{"compound": "perovskite ZnKF3", "space_group": "Pm-3m", "system": "-1% uniaxial strain along [001]", "lab value": "unstrained ZnKF3 (Pm-3m): volume = 13.29 Å³/atom (diffraction)", "method": "PET-OMat-S (machine-learned potential)", "atomic volume [Å³/atom]": 14.0}
{"compound": "monoclinic ordered AlP0.25Sb0.5As0.25", "space_group": "Pm", "method": "PBEsol", "atomic volume [Å³/atom]": 25.2}
{"compound": "Al2CoO4 spinel", "lab value": "ordered moment = 1.9 μB (spinel, for Co, 3 K, neutron powder diffraction)", "method": "r2SCAN", "highest spin magnetic moment among all atomic sites [μ_B]": 2.432}
{"compound": "trigonal SnRe2TaSe3S5", "space_group": "P3m1", "method": "PBE", "calculated band gap E_g [eV]": 0.00}
{"compound": "Ag3Cu3Bi2", "space_group": "Pmm2", "method": "LDA", "calculated band gap E_g [eV]": 0.00}
{"compound": "orthorhombic HfGe2SiO8", "space_group": "Imm2", "system": "at 4 GPa", "method": "rSCAN", "calculated band gap E_g [eV]": 2.92}
{"compound": "monoclinic CdCaBr4", "space_group": "P2/m", "system": "+3% uniaxial strain along [001]", "method": "HSE06@PBE", "calculated E_g^dir [eV]": 4.061}
{"compound": "InGaTlSb3", "space_group": "Imm2", "method": "PBEsol", "remark": "doubtful", "average DOS within approximately ±0.2 eV of the Fermi level [states/eV per atom]": 0.049}
{"compound": "MgSnTa2O8", "space_group": "Amm2", "system": "-0.5% biaxial strain in the (010) plane", "method": "PBE", "atomic volume [Å³/atom]": 14.0}
{"compound": "hexagonal Mn2Ti", "space_group": "P6_3/mmc", "lab value": "volume = 13.27 Å³/atom (diffraction)", "method": "MACE-MPA-0 (machine-learned potential)", "atomic volume [Å³/atom]": 12.7}
{"compound": "Hf2VN3", "space_group": "P-3m1", "method": "LDA", "average DOS within approximately ±0.4 eV of the Fermi level [states/eV per atom]": 0.488}
{"compound": "MgZnO2", "space_group": "R-3m", "system": "-1.5% biaxial strain in the (0001) plane, other dimensions held", "method": "MACE-MPA-0 (machine-learned potential)", "lowest Γ-point phonon frequency excluding acoustic modes (imaginary reported as negative) [cm^-1]": 161.4}
{"compound": "cubic AlNaRb2F6", "space_group": "Fm-3m", "system": "on the lattice of K2NaAlF6", "method": "PBE+D3(BJ)", "remark": "doubtful", "hole effective mass (harmonic mean over directions) [m_0]": 3.959}
{"compound": "rhombohedral ordered Ba0.5Sr0.5TiO3", "space_group": "R3m", "system": "+1% biaxial strain in the (0001) plane", "lab value": "Ba0.5Sr0.5TiO3 (alloy, Pm-3m): electronic permittivity = 5.43 (298 K, square of refractive index, film deposited at 25% OMR, refractive index squared), refractive index = 2.37 (film, at 600 nm, 298 K)", "method": "PBEsol", "lowest Γ-point phonon frequency excluding acoustic modes (imaginary reported as negative) [cm^-1]": 80.50, "ε_∞ (isotropic average)": 6.092, "orientationally averaged refractive index in the long-wavelength limit": 2.468, "n_e − n_o": -0.075}
{"compound": "tetragonal SnPbS2", "space_group": "P4/mmm", "method": "PBE", "remark": "doubtful: it includes the strain energy of another functional's geometry", "ΔE relative to the R-3m configuration [meV per atom]": 0.289}
{"compound": "monoclinic ordered Mg0.75Zn0.25O", "space_group": "C2/m", "method": "PBE", "calculated E_g^dir [eV]": 3.467}
{"compound": "VSSe", "system": "2D form", "method": "PBEsol", "remark": "doubtful: it includes the strain energy of another functional's geometry", "E_form [eV atom⁻¹]": -0.81}
{"compound": "rhombohedral ordered Sn0.5Ge0.25Si0.25", "space_group": "R3m", "method": "PBEsol", "unit-cell edge length a [Å]": 4.278, "unit-cell parameter c [Å]": 20.95, "volumetric mass density [g cm⁻³]": 5.073, "average nearest-neighbor distance [Å]": 2.510}
{"compound": "wurtzite MgO", "space_group": "P6_3mc", "system": "+3% biaxial strain in the (11-20) plane", "lab value": "unstrained MgO (rocksalt, Fm-3m): highest zone-centre phonon = 396.5 cm⁻¹ (single crystal, 295 K, infrared reflectance)", "method": "vdW-DF", "remark": "without LO-TO splitting", "ω_max(Γ) [cm^-1]": 511}
{"compound": "tetragonal CuKH3", "space_group": "I4/mcm", "system": "-1.2% uniaxial strain along [110]", "method": "r2SCAN", "calculated band gap E_g [eV]": 0.41}
{"compound": "orthorhombic ordered Hf0.5Zr0.5O2", "space_group": "Pban", "method": "PET-MAD-S 1.6 (machine-learned potential)", "atomic volume [Å³/atom]": 11.2}
{"compound": "monoclinic Ga5InS6", "space_group": "Cm", "method": "PBE+D3(BJ)", "E_form [eV atom⁻¹]": -0.69}
{"compound": "GeGa3SbS7", "space_group": "P3m1", "method": "rVV10", "average DOS within approximately ±0.4 eV of the Fermi level [states/eV per atom]": 0.107}
{"compound": "InBN2", "space_group": "P-6m2", "method": "LDA", "atomic volume [Å³/atom]": 14.1}